DFT results

Q: What does BLYP give for the (010) surface plane of HfTiSi₄ in Amm2 (7.2-Å-thick slab)?
A: The electron work function is 3.85 eV.

Q: What does PBE+D3(BJ) give for beta-gallium(II) selenide?
A: The CBM effective mass is 0.11 m₀.
Experimentally, it has an electron mass of 1.6 m_e (hexagonal, along c).

Task: estimate the PBEsol+D3(BJ) result for the (11-20) surface of LiCuCl2 in P3m1 (5.8 Å film).
Answer: electron affinity 2.43 eV

Q: What does PW91 give for Fe substituting for Au in Au in Fm-3m (1 in 27)?
A: The spin polarization ratio near the Fermi energy is -30.77 %, the total spin moment ms of the cell is 2.736 Bohr magnetons and the highest spin magnetic moment among all atomic sites is 2.845 Bohr magnetons.

Q: What does SCAN give for chalcopyrite magnesium germanium diphosphide?
A: The theoretical lowest direct band-gap energy E_dir is 1.716 eV.
In experiments on MgGeP2 (sphalerite, F-43m), the band gap is 2.0 eV.

Q: What does DFT-PBE give for the (100) surface plane of TiPdSi₂ in Pmn2₁ (3.9-Å-thick slab) (remark: doubtful: it includes the strain energy of another functional's geometry)?
A: The E_surf is 1.20 J/m2.

Q: What does DFT-PBEsol give for SnSi₂CGe₂ in P3m1 (remark: doubtful)?
A: The elastic stiffness constant C44 is 50.09 GPa, the VRH Poisson's ratio is 0.232, the empirical-model Hv is 8.949 GPa, the vL (polycrystal) is 5.994 km/s, the polycrystalline transverse sound velocity is 3.542 km/s and the Debye characteristic temperature from elastic data is 434.3 K.

Q: What does PBE+D3 give for a sheet of CdZnBr4 in C2/m (1 layer)?
A: The theoretical lowest direct band-gap energy E_dir is 3.383 eV.

Q: What does DFT-PBE give for GaAlSb₂ in P4̄m2?
A: The compression modulus is 48 GPa.

Task: estimate the DFT-PBEsol result for Bi5Si3 in Pm-3m (remark: doubtful).
Answer: density of electronic states g(E) within roughly 0.4 eV on either side of the Fermi level 0.493 states/eV per atom

Q: What does DFT-PBEsol give for the (0001) surface plane of alpha-rhodium sesquioxide (9.2-Å-thick slab)?
A: The electron affinity is 4.58 eV.

Q: What does optB86b-vdW give for an ultrathin sheet of NbSSe in R3m (4 layers thick) (remark: doubtful)?
A: The electron work function is 6.02 eV.

Q: What does r²SCAN+rVV10 give for a sheet of SnGeS2Se2 in Pm (2 layers) (remark: doubtful)?
A: The ionization potential is 5.96 eV.

Task: estimate the DFT-r2SCAN result for the (100) surface plane of Hg₃SeTe₂ in I4̄m2 (6.8-Å-thick slab).
Answer: mean nearest-neighbour distance 2.727 Å, slab thickness between the outermost nuclei 5.088 Å and minimum distance between any two atoms 2.637 Å

Q: What does DFT-PBEsol give for Cd₂Mn₃Te₅ in R3m (remark: not the ground state)?
A: The highest spin magnetic moment among all atomic sites is 4.309 Bohr magnetons.

Task: estimate the GLLB-SC result for the (10-10) surface of MgZnSe2 in P63mc (10.8 Å film).
Answer: theoretical lowest direct band-gap energy E_dir 2.792 eV

Task: estimate the DFT-PBEsol result for the (001) surface plane of Ni (nickel) (8.7-Å-thick slab).
Answer: density of electronic states g(E) within roughly 0.2 eV on either side of the Fermi level 1.702 states/eV per atom, spin polarization ratio near the Fermi energy -79.39 % and highest spin magnetic moment among all atomic sites 0.715 Bohr magnetons

Task: estimate the DFT-PBEsol result for LaPt5 in Cmmm.
Answer: unit-cell parameter a 5.378 Å, lattice constant b 9.308 Å, lattice parameter c 4.375 Å, calculated density 16.90 g/cm³, mean nearest-neighbour distance 2.752 Å and mean bond length at the La site for 18-fold coordination 3.345 Å

Q: What does DFT-r2SCAN give for the (112̄0) surface plane of Ge₅C in P3m1 (7.5-Å-thick slab)?
A: The theoretical lowest direct band-gap energy E_dir is 0.178 eV.

Task: estimate the DFT-PBE result for the (010) surface plane of TaNb₃AsP₃ in Cm (5.0-Å-thick slab).
Answer: mean nearest-neighbour distance 2.471 Å, slab thickness between the outermost nuclei 3.734 Å and minimum distance between any two atoms 2.387 Å

Q: What does DFT-PBE give for ScGa₃O₆ in R3 (remark: doubtful)?
A: The hole eff. mass (directional harmonic avg.) is 1.950 m₀.

Q: What does DFT-PBE give for LaY₃Al₄O₁₂ in Im3̄m?
A: The theoretical band gap is 3.03 eV.

Q: What does PET-OMAD-S (machine-learned potential) give for the (110) surface plane of SrAg₂ in Imma (6.2-Å-thick slab)?
A: The E_surf is 0.80 J/m2.

Task: estimate the DFT-PBE result for a (111)-oriented film of CeSn₃ (≈8-Å-thick layer).
Answer: unit-cell parameter a 6.674 Å, mean nearest-neighbour distance 3.277 Å and thickness t measured between outermost atomic centres 5.618 Å

Task: estimate the DFT-PBEsol result for the (112̄0) surface plane of Ga₃PAsSb in P3m1 (8.1-Å-thick slab).
Answer: E_surf 0.58 J/m2

Task: estimate the DFT-PBEsol result for the (111) surface plane of MoCo₃ in Pm3̄m (4.1-Å-thick slab).
Answer: magnetization M 0.52 μB/atom

Task: estimate the r²SCAN+D4 result for a neutral Mg vacancy (next to 4 S) in Mg2Zn3S4Se in Cm (30-atom cell) (remark: doubtful: the moment doesn't fit the electron count, so bands are partly filled on this k-mesh).
Answer: total spin moment ms of the cell 1.752 Bohr magnetons and highest spin magnetic moment among all atomic sites 0.234 Bohr magnetons

Task: estimate the PET-OMAD-S+D3(BJ) (machine-learned potential) result for an ultrathin sheet of MgZnBr₄ in C2/m (1 ML).
Answer: cleaving energy 0.32 J/m2

Q: What does HSEsol give for the (10-10) surface of Zn3SSe2 in P63mc (3.4 Å film)?
A: The ionization potential is 6.44 eV.

Task: estimate the rSCAN result for an ultrathin sheet of 2H-tungsten telluride in P6₃/mmc (2 layers thick).
Answer: electron affinity 3.69 eV

Q: What does DFT-PBEsol give for a neutral S vacancy (site 4 of 4) in NbWMo2S8 in Pmm2 (24-atom cell)?
A: The density of electronic states g(E) within roughly 0.4 eV on either side of the Fermi level is 0.236 states/eV per atom.

Q: What does DFT-PBEsol give for hexagonal close-packed osmium?
A: The cell volume per atom is 13.9 Å^3/atom.
In experiments on Os (P63/mmc), the volume is 13.99 Å³/atom (diffraction).